DFT results

Calculations on cubic perovskite SrMnO3 with r²SCAN+rVV10 yield a volume of 10.8 Å³/atom. In the lab, SrMnO3 (P63/mmc) shows a volume of 11.64 Å³/atom (diffraction). Calculations on CrO (P42/mmc) with r2SCAN yield a formation energy of -1.96 eV/atom. With r2SCAN, we obtain for Be3Co2S5 (beryllium cobalt sulfide) (I-4m2) a largest atomic moment of 2.15 μB, a magnetisation of 0.00 T and a lead of parallel spins over the best other order of -190 meV per magnetic atom. With r2SCAN, we obtain for Sc2CBr (P6_3/mmc) a largest atomic moment of 0.09 μB, a magnetisation of 0.07 T, a size of the spin polarisation at Fermi level of 34 % and a lead of parallel spins over the best other order of 5.8 meV per magnetic atom. With r²SCAN+rVV10, we obtain for KBa4Sb3O (I4/mcm) a density of 4.98 g/cm³, an energy above competing phases of -46 meV/atom and a cohesive energy of 3.92 eV/atom. With r2SCAN, we obtain for Ba3Fe2O5Br2 (I4/mmm) a volume of 18.6 Å³/atom. Experimentally, Ba3Fe2O5Br2 (I213) has a volume of 20.86 Å³/atom (diffraction). With r2SCAN, we obtain for AlBO3 (P2_13) a calculated band gap of 6.32 eV. With r2SCAN, we obtain for BaSr2GaO4F (I4/mcm) a net magnetic moment of 0.00 μB/atom.